How well do first-principles methods describe tetrataenite (FeNi)?

### Volume
| source | value | notes |
|---|---|---|
| TPSS | 10.95 Å³/atom | calculated |
| r²SCAN | 11.16 Å³/atom | calculated |
| PW91 | 11.3 Å³/atom | calculated |
| LAK | 11.87 Å³/atom | calculated |
| WC | 10.83 Å³/atom | calculated |
| revPBE | 11.57 Å³/atom | calculated |
| GGA-PBEsol | 10.76 Å³/atom | calculated |
| EAM (force field) | 10.32 Å³/atom | calculated |
| AM05 | 10.71 Å³/atom | calculated |
| GGA-PBE | 11.32 Å³/atom | calculated |
| HSE | 11.56 Å³/atom | calculated |
| SCAN | 10.96 Å³/atom | calculated |
| RPBE | 11.69 Å³/atom | calculated |
| DFT-LDA | 10.33 Å³/atom | calculated |
| measured | 11.49 Å³/atom | diffraction |

### Lattice constant c
| source | value | notes |
|---|---|---|
| GGA-PBE | 3.58 Å | calculated |
| r²SCAN | 3.535 Å | calculated |
| GGA-PBEsol | 3.533 Å | calculated |
| measured | 3.582 Å | tetrataenite, tetraauricupride type, primitive tetragonal cell, Z=1 |

### Lattice constant a
| source | value | notes |
|---|---|---|
| r²SCAN | 2.513 Å | calculated |
| GGA-PBE | 2.514 Å | calculated |
| GGA-PBEsol | 2.468 Å | calculated |
| measured | 2.533 Å | tetrataenite, X-ray diffraction |